DFT results

* KCu3S2 [C2/m]: rev-vdW-DF2 atomic volume 17.7 Å3/atom [measured: volume = 18.23 Å³/atom (diffraction)]